formula	symmetry	case	method	remark	calculated band gap [eV]	expt.
AlScCs$_2$Te$_4$	C2, No. 5	(001) biaxial strain, ε = +3%	HSE06	-	2.86	-
NaYSTe	R3m, No. 160	-	optB88-vdW	-	1.25	-
Pb$_2$CsF$_5$	I4/mmm, No. 139	uniaxial ε_[100] = +1.6%, ε$_⊥$ = 0	HSE06	-	4.82	-
InBN$_2$	P-4m2, No. 115	(110) biaxial strain, ε = -1.5%	HSE06	-	2.05	-
ordered SnS$_{1.5}$Se$_{0.5}$	P-1, No. 2	-	HLE17	-	1.27	-
LiNbO3-type MgTiO3	R3c	-	HSE06	-	5.03	MgTiO3 (geikielite, R-3): band gap 3.7 eV
ordered Cd$_{0.5}$Hg$_{0.5}$Se	P3m1, No. 156	SL with (m, n) = (2, 2)	LDA	-	0.00	-
AuYGe	P6$_3$mc, No. 186	-	BEEF-vdW	-	0.00	band gap 0 eV (a metal, no gap)
ordered Mg$_{0.5}$Hg$_{0.5}$Te	I-42d, No. 122	at 3 GPa	DD-RSH-CAM	-	2.03	-
AlIn$_5$	C2/m, No. 12	in the In$_5$Sn lattice	PBEsol	-	0.00	-
Heusler-type trimanganese silicide	-	-1.2% strain applied along the [001] axis	PBEsol	doubtful	0.00	unstrained Mn3Si (Fm-3m): band gap 0 eV (a metal, no gap)
Li2SbTe	Amm2	-	rev-vdW-DF2	-	0.00	-
ZnCaOTe	P6$_3$mc, No. 186	-	DD-PBE0+SOC	-	2.32	-
Al$_3$Cu$_2$Ni	P-3m1, No. 164	-	HSE06	-	0.00	-
SnAgCuSrSSe$_3$	P1, No. 1	-	M08-SO	-	3.25	-
CuLi$_4$NBrCl	Imm2, No. 44	(010) biaxial strain, ε = +1%	LDA	-	1.03	-
spinel cadmium aluminate	Fd-3m, No. 227	applied [110]–[001] shear of +3%	evGW0@r2SCAN	-	5.03	-
ZnW	P2$_1$/m, No. 11	-	HSE06	-	0.00	-
Cu$_2$RhMg$_3$	P4/mmm, No. 123	-	HSE06	-	0.00	-
SnPb3O4	I4mm	-	HSE06	-	1.96	-
ZnPd$_5$	Cmmm, No. 65	-	HSE06	-	0.00	-
FeCr2S4	C2/m	-2.4% biaxial strain in the (001) plane	r2SCAN	-	0.00	-
HfLaMg$_6$	P4/mmm, No. 123	-	PBEsol	-	0.00	-
ThNa$_2$As$_2$	P-3m1, No. 164	(11-20) biaxial strain, ε = -1.2%	LC-ωPBE	-	6.00	-